DFT results

MACE-MPA-0 (machine-learned potential) predicts that SrAg2SiSSe3 (P1) has a lowest optical phonon frequency at Γ (imaginary shown as negative) of 28.28 cm^-1.

PET-OMat-S (machine-learned potential) predicts that tetragonal TiIrCo₂ (P4/mmm) has a G_Hill of 119.7 GPa, a modulus of elasticity (Hill average) of 302.7 GPa, an elastic modulus C11 of 324.6 GPa, an elastic modulus C12 of 192.1 GPa, an elastic modulus C13 of 149.2 GPa and an elastic modulus C33 of 304.7 GPa.

SG4 gives cubic Mg₆In₂N (Fm3̄m) an atomic volume of 19.0 Å3/atom.

GGA-PBEsol gives monoclinic K₂NaH₂F (Cm) (-1.2% biaxial strain in the (001) plane) a lowest optical phonon frequency at Γ (imaginary shown as negative) of 59.59 cm^-1, a mean electronic dielectric constant ε∞ of 2.643 and an isotropically averaged refractive index n(λ → ∞) of 1.626.

r2SCAN meta-GGA predicts that orthorhombic InGa₂Sb₃ (Imm2) has a lowest optical phonon frequency at Γ (imaginary shown as negative) of 47.87 cm^-1, an average lattice thermal conductivity at room temperature of 15.90 W/m·K and an orientation-averaged phonon thermal conductivity at room temperature for isotopically pure material of 16.08 W/m·K.

r2SCAN meta-GGA predicts that tetragonal PdNiSn (P4₂/mmc) has a formation energy of -0.22 eV atom⁻¹.

GGA-PBEsol gives cubic Ta₃Rh (Fm3̄m) a lowest optical phonon frequency at Γ (imaginary shown as negative) of 152.3 cm^-1.

r2SCAN meta-GGA gives rhombohedral CsScTe₂ (R3̄m) an electron effective mass m* of 0.58 m_e.

HSE06 hybrid DFT predicts that rhombohedral La₂CoSi (R3m) has a calculated E_gap of 0.00 eV.

DFT-LDA gives trigonal TaTi₂SiC₄ (P3m1) an atomic volume of 12.3 Å3/atom.

GGA-PBEsol predicts that hexagonal mercuric oxide (P6₃mc) has a density ρ of 10.45 g/cm³, an average nearest-neighbor distance of 2.221 Å, a unit cell dimension a of 3.801 Å, a c-axis lattice parameter of 5.499 Å and a ⟨d⟩ from the Hg site to its 4 NNs of 2.268 Å. Experiment gives HgO (red, orthorhombic, Pnma) a density of 11.1 g/cm³ (298 K).

GGA-PBEsol gives CoPdGe4 (R-3m) (-1% biaxial strain in the (0001) plane) an electronic density of states near the Fermi level (within about 0.2 eV) of 0.358 states/eV per atom, an energy relative to the unstrained structure of 1.409 meV atom⁻¹ and a mean in-plane normal stress in the tension-positive convention of -1.073 GPa.

GGA-PBEsol predicts that hexagonal Cu₃Sn (P6₃/mmc) (+2% biaxial strain in the (0001) plane) has a lowest optical phonon frequency at Γ (imaginary shown as negative) of 77.04 cm^-1.

HSE06 hybrid DFT gives orthorhombic Cd₂Zn₂S₃Se (Amm2) a calculated Eg^dir of 2.112 eV and a hole effective mass (harmonic mean over directions) of 0.390 m_e.

SCAN gives tetragonal CaCuRuGe₂ (I4̄m2) a calculated E_gap of 0.00 eV.

PET-OMAD-S (machine-learned potential) gives RuGa2 (I4/mmm) a formation energy of -0.37 eV atom⁻¹. Experimentally, RuGa2 (Fddd) has a formation enthalpy of -123 kJ/mol, or -0.425 eV per atom (give or take 0.017, by direct synthesis calorimetry).

r2SCAN meta-GGA gives rhombohedral Mg₂SeTe (R3̄m) a density ρ of 4.536 g/cm³, an average nearest-neighbor distance of 2.828 Å, a unit cell dimension a of 4.041 Å, a c-axis lattice parameter of 19.82 Å and a ⟨d⟩ from the Mg site to its 6 NNs of 2.860 Å.

r2SCAN meta-GGA gives monoclinic LaAuS₂ (C2/m) a formation energy of -1.56 eV atom⁻¹.

HSE06 hybrid DFT gives tetragonal Sc₂TiInO (P4/mmm) a formation energy of -1.42 eV atom⁻¹.

PET-MAD-S 1.6 (machine-learned potential) predicts that Mg6Zn3Cd (Cm) (remark: doubtful: the cell and its end members may not have kept one structure) has a formation energy referenced to the Immm phases of Mg₃Zn₂ and Mg₃Cd₂ of 6.603 meV atom⁻¹.

GGA-PBEsol gives tetragonal Mo₅CuAl₂ (P4̄m2) (remark: without LO-TO splitting) a highest optical phonon frequency at Γ of 362 cm^-1.

MS2 predicts that tetragonal ScPd₂Au (P4/mmm) has an electronic density of states near the Fermi level (within about 0.2 eV) of 0.177 states/eV per atom and a ⟨vF⟩ of 4.261 10⁵ m/s.

PET-MAD-S 1.6 (machine-learned potential) predicts that tetragonal CdLa₂N₂ (I4/mmm) (remark: doubtful: it relaxed to a cell whose proportions differ from the given one's by over 8%) has a lowest optical phonon frequency at Γ (imaginary shown as negative) of 53.00 cm^-1.

HSE06 hybrid DFT predicts that monoclinic Na₂In₂OSe₃ (C2) has an atomic volume of 26.0 Å3/atom.